Calculated properties

| Crystal | Space group | System | experiment | Method | Remark | Result |
|---|---|---|---|---|---|---|
| Ga2AlAs3 | Imm2 | - | - | PBE | - | V/N 23.7 A^3/atom |
| CdZn$_2$Se$_3$ | P3m1 | - | - | PBE+D3 | - | theoretical direct gap E$_g$,dir 0.735 eV |
| wurtzite LiCl | - | - | - | r²SCAN | - | ΔE relative to the B1 phase 4.07 meV atom⁻¹ |
| FeTeS | P2$_1$/c | - | - | PET-OMAD-S (machine-learned potential) | - | V/N 16.7 A^3/atom |
| InB$_3$N$_4$ | P$\bar{4}$3m | - | - | RPBE+D3 | - | B$_0$ 262 GPa |
| Ge$_3$N$_4$ | P31c | pressure: 8 GPa | - | PET-MAD-S 1.6 (machine-learned potential) | - | min. optical phonon freq. at Γ (imag. as negative) 113.0 cm^-1 |
| 2H-SiC | P6$_3$mc | wurtzite starting geometry | - | r²SCAN | - | relative energy vs. the R3m polymorph 3.31 meV atom⁻¹ |
| CdMg$_6$Se$_3$Te$_4$ | R3m | - | - | r²SCAN | - | direction-averaged hole mass m$_h$ (harmonic mean) 0.415 m_e |
| RuPdNi$_2$Ge$_4$ | Pm | +1.5% biaxial strain in (001), no Poisson relaxation | - | LDA | - | electronic density of states near the Fermi level (within about 0.2 eV) 0.392 states/eV per atom |
| TaGe | F$\bar{4}$3m | - | - | PBE | - | electronic density of states near the Fermi level (within about 0.2 eV) 0.796 states/eV per atom; average Fermi velocity 3.912 10⁵ m/s |
| YScInN$_3$ | P3m1 | - | - | optB88-vdW | doubtful | direction-averaged hole mass m$_h$ (harmonic mean) 0.550 m_e |
| ScGaAl$_2$O$_6$ | R3 | - | - | LDA | - | V/N 9.3 A^3/atom |
| Mg$_2$PBr | R3m | -3% biaxial strain in (11$\bar{2}$0), no Poisson relaxation | - | PBE | - | mean nearest-neighbour distance 2.479 Å; distance from magnesium to the closest atom in its first coordination shell 2.375 Å; longest Mg–neighbour distance in the first coordination sphere 2.452 Å |
| Ba$_4$BiSb | I4mm | - | - | PBE | - | unit-cell parameter a 5.331 Å; length of lattice vector c 19.17 Å; crystallographic density D$_x$ 5.363 g/cm³; mean nearest-neighbour distance 3.603 Å; distance from antimony to the closest atom in its first coordination shell 3.560 Å; longest Sb–neighbour distance in the first coordination sphere 3.870 Å |
| WMoAl$_{10}$ | P312 | uniaxially strained by -1% along [11$\bar{2}$0] | - | PBE | - | strain averaged over the two transverse directions 0.186 % |
| MgSiN$_2$ | P$\bar{6}$m2 | - | - | PBE | - | formation energy per atom 0.36 eV per atom |
| AlGa$_3$O$_6$ | R3 | +3% biaxial strain parallel to (0001) | - | LDA | - | direction-averaged hole mass m$_h$ (harmonic mean) 1.581 m_e; E$_{strain}$ 24.81 meV atom⁻¹; average in-plane stress (tensile positive) 13.83 GPa |
| MoTe2 | P21/m | -0.5% uniaxial strain along [010] | unstrained MoTe2 (P63/mmc): volume 24.96 Å³/atom (diffraction) | r2SCAN+D3(BJ) | - | V/N 25.7 A^3/atom |
| LaLuTaNbO$_8$ | P2 | +2% biaxial strain parallel to (010) | - | PBE0@PBE | - | theoretical direct gap E$_g$,dir 6.444 eV |
| Pd$_2$NiSi$_6$ | I4/mmm | - | - | r²SCAN | - | crystallographic density D$_x$ 5.424 g/cm³; mean nearest-neighbour distance 2.417 Å; unit-cell parameter a 3.872 Å; length of lattice vector c 17.97 Å; mean Pd-site bond distance (CN = 8) 2.497 Å |
| Sn3Ge2SiN8 | Pm | +0.75% uniaxial strain along [100] | - | PBE | - | m$_e$* 0.19 m_e |
| α-Rh$_2$O$_3$ | - | - | - | r2SCAN+D3(BJ) | without LO-TO splitting | highest phonon wavenumber at q = 0 (without LO–TO splitting) 635 cm^-1 |
| BaSn$_3$O$_4$ | Cm | - | - | rev-vdW-DF2 | - | crystallographic density D$_x$ 6.262 g/cm³; mean nearest-neighbour distance 2.186 Å; unit-cell parameter a 5.255 Å; b 4.851 Å; length of lattice vector c 11.60 Å; conventional unit cell angle β 90.94 deg |
| Al$_4$SbAs$_3$ | P$\bar{4}$3m | - | - | r2SCANh | - | theoretical band gap 1.57 eV |